DFT results

* rhombohedral tin monoxide (R3c): rev-vdW-DF2 volume 20.9 Å³ per atom; vs experimental value: SnO (P4/nmm): volume = 17.48 Å³/atom (diffraction)
* monoclinic CoTa₈Te (C2/m): r2SCAN+rVV10 volume 18.7 Å³ per atom
* trigonal I₆Li₂Zr (P3̄1m): r2SCAN+rVV10 volume 33.2 Å³ per atom
* trigonal K₂Mo₃Se₆W₃ (P321): DFT (r2SCAN) volume 24.7 Å³ per atom
* rocksalt lanthanum antimonide (Fm3̄m): DFT (r2SCAN) volume 35.3 Å³ per atom; vs experimental value: volume = 34.35 Å³/atom (diffraction)
* alpha-sodium disulfide: DFT (r2SCAN) volume 22.3 Å³ per atom; vs experimental value: Na2S2 (R-3m): volume = 26.23 Å³/atom (diffraction)
* monoclinic FHfLuO₃ (P2₁): hybrid DFT (HSE06) volume 12.3 Å³ per atom
* Ti2MoSi6 (C222): DFT (r2SCAN) volume 13.7 Å³ per atom
* tetragonal CuTi₃ (P4/mmm): DFT-PBE volume 15.9 Å³ per atom; vs experimental value: volume = 15.53 Å³/atom (diffraction)
* BaPd3Zn5 (Cmcm): r2SCAN+rVV10 volume 18.6 Å³ per atom
* tetragonal NaPd₈ (I4/mmm): DFT (r2SCAN) volume 15.2 Å³ per atom
* orthorhombic B₂DyRu₂ (Fddd): DFT-PBE volume 14.4 Å³ per atom